Calculated properties

Within LDA, AlBN2 (space group P-6m2) is found to have a volume of 11.8 Å³ per atom. Experimentally, unstrained InP (F-43m) has a volume of 25.03 Å³/atom (diffraction). Within PBE, zincblende InP (space group F-43m, no. 216) (+1% biaxial strain parallel to (001)) is found to have a volume of 26.7 Å³ per atom. Sc5InN6 (space group P-3m1, no. 164) was studied in LDA, where its volume equals 11.1 Å³ per atom. Within rev-vdW-DF2, ordered W0.75Mo0.25Te2 (space group P-6m2, no. 187) is found to have a volume of 25.4 Å³ per atom.